Computed values

Formula, Space group, System, Method, Remark, Result, observed
Pt₄Ni₄Ge₃Ti₅, Pm, -, DFT-PBEsol, -, crystal density 10.88 g/cc; average nearest-neighbor distance 2.479 Å; unit cell dimension a 4.951 Å; lattice constant b 4.353 Å; c-axis length 10.45 Å; conventional-cell β 93.94 degrees, -
calcium zirconium hafnium oxide (Ca₂ZrHfO₆), Fm3̄m, in the Sr₂ZrHfO₆ lattice, DFT (r2SCAN), doubtful, directionally averaged hole effective mass (harmonic mean) 1.305 m_0, -
Cr3TiN, R-3m, -, DFT-PBE, -, E_form -0.27 eV per atom, -
InGa₃Se₃S, P3m1, (0001) in-plane biaxial strain of +2%, DFT (LDA), doubtful: the gap is so narrow that the bands may be inverted, directionally averaged hole effective mass (harmonic mean) 0.210 m_0, -
Mg₂AsI, R3m, -, WC, -, directionally averaged hole effective mass (harmonic mean) 0.304 m_0, -
Na-Ga compound NaGa₂, I4/mmm, -, MACE-MPA-0 (machine-learned potential), doubtful: it relaxed to a cell whose proportions differ from the given one's by over 8%, lowest zone-center optical phonon frequency (negative if imaginary) 82.42 1/cm, -
rubidium tin sulfide (Rb₄SnS₄), P4̄3m, -, PET-MAD-S 1.6 (machine-learned potential), -, G_VRH 11.47 GPa; E_VRH 28.18 GPa; elastic constant C11 38.18 GPa; elastic constant C12 6.82 GPa; elastic constant C44 9.29 GPa; Poisson's ratio from the Hill-averaged bulk and shear moduli 0.228, -
zirconium tantalum tungsten nitride (ZrTaW₂N₄), R3̄m, -, DFT-PBEsol, -, calculated band-gap energy 0.00 eV, -
L12 YAl₃, -, -, DFT (r2SCAN), -, elastic constant C44 69.82 GPa; Poisson's ratio from the Hill-averaged bulk and shear moduli 0.171; aggregate compressional wave velocity V_P 6.849 km/s; v_t (polycrystal) 4.316 km/s; Debye temperature Θ_D from the average sound velocity 529.0 K, -
Ti2Si3C5, R3m, -, DFT-PBEsol, -, E_form -0.16 eV per atom, -
Mo-Pt-Al compound Mo₆PtAl, P4̄m2, uniaxially strained by -3% along [100], EAM (force field), -, E_strained − E_unstrained 15.86 meV atom⁻¹; axial stress under uniaxial loading (tensile positive) -10.55 GPa, -
AlGaNAs, Cm, Cm order with 56% unlike pairs, AM05, doubtful: it includes the strain energy of another functional's geometry, E_form -0.28 eV per atom, -
Ge₂Bi₂Te₅, Cm, uniaxially strained by -2% along [010], HSE06@PBE, doubtful, calculated band-gap energy 0.61 eV, -
lithium bismuth niobium oxide (Li₂BiNbO₆), R3̄, -, PBE+U, -, directionally averaged hole effective mass (harmonic mean) 2.451 m_0, -
strontium hafnium zirconium oxide (Sr₂HfZrO₆), P4/mmm, -, DFT-PBE, -, electron effective mass m* 0.51 m_0, -
w-BN, P63mc, -, revPBE, -, volume per atom 6.0 Å³/atom, BN (F-43m): volume 5.91 Å³/atom (diffraction)
Mo-Ru compound MoRu₃, P6̄m2, uniaxially strained by -1.5% along [112̄0], DFT-PBE, -, DOS within ~0.2 eV of E_F 0.977 states/eV per atom; Fermi velocity averaged over the Fermi surface 4.663 10⁵ m/s; E_strained − E_unstrained 4.011 meV atom⁻¹; axial stress under uniaxial loading (tensile positive) -5.783 GPa, -
V₂HfCN₂, I4/mmm, -, PET-OMat-S (machine-learned potential), -, volume per atom 10.2 Å³/atom, -
Li-Ag compound Li₃Ag, Fm3̄m, (001) in-plane biaxial strain of +0.8%, DFT (r2SCAN), -, lowest zone-center optical phonon frequency (negative if imaginary) 172.0 1/cm, -
Fe-Pt-Pd compound FePtPd₆, Cmcm, -, DFT-PBEsol, -, volume per atom 14.3 Å³/atom, -
cesium lead selenide (Cs₂PbSe₃), Cmcm, in the Cs₂PbS₃ lattice, hybrid DFT (HSE06), -, calculated band-gap energy 0.00 eV, -
cubic HfO₂, -, -, DFT-PBEsol, -, calculated band-gap energy 3.69 eV, "HfO2 (monoclinic, P21/c): band gap 5.7 eV"
titanium niobium nitride (Ti₃Nb₂N₅), R3̄m, under 6 GPa, DFT-PBE, -, DOS within ~0.2 eV of E_F 0.423 states/eV per atom, -
HfSnSi₂O₈, I4̄m2, in the HfGeSi₂O₈ lattice, DFT-PBE, -, electron effective mass m* 0.43 m_0, -